Crystal, Symmetry, Functional, Remark, Result, expt.
cubic MnO2, Fd-3m, r²SCAN, -, largest spin moment on one atom 2.960 μB, MnO2 (P42/mnm): ordered moment 2.34 μB (for Mn)
InBi, F-43m, GGA-PBE, doubtful, density of states within about 0.2 eV of the Fermi level 0.089 states/eV per atom, -